DFT results

Calculations on Pb₂CGe [P4̄m2] with DFT-PBEsol yield a formation energy per atom of 1.0 eV atom⁻¹.
With HISS, we obtain for IrPtAl₂ [Fm3̄m] a calculated VBM–CBM gap of 0.0 eV.
Calculations on Ti₄CN₂ [I4̄m2] with DFT-r2SCAN yield a formation energy per atom of -1.5 eV atom⁻¹.
With TASK, we obtain for K₂TeO₄ (dipotassium tellurate) [I4/mmm] a hole effective mass m_h* harmonically averaged over directions of 2.521 m0.
Calculations on Hf₄PtAg [P4/mmm] with rMS-RPBEl yield a D(E) averaged from about 0.2 eV below to about 0.2 eV above E_F of 0.517 states/eV per atom.
With DFT (LDA), we obtain for SrSnF₆ [R3̄m] (remark: doubtful) a hole effective mass m_h* harmonically averaged over directions of 2.500 m0.
With DFT-PBEsol, we obtain for TaNi₂Si₂ [I4/mmm] (at a pressure of 10 GPa) a D(E) averaged from about 0.2 eV below to about 0.2 eV above E_F of 0.493 states/eV per atom.
With GLLB-SC, we obtain for t-hafnium dioxide (+1.5% isotropic strain within the (110) plane) a calculated lowest direct band-gap energy E_dir of 7.886 eV. Experiment gives unstrained HfO2 (monoclinic, P21/c) a smallest direct gap of 5.61 eV (powder, 300 K, diffuse reflectance).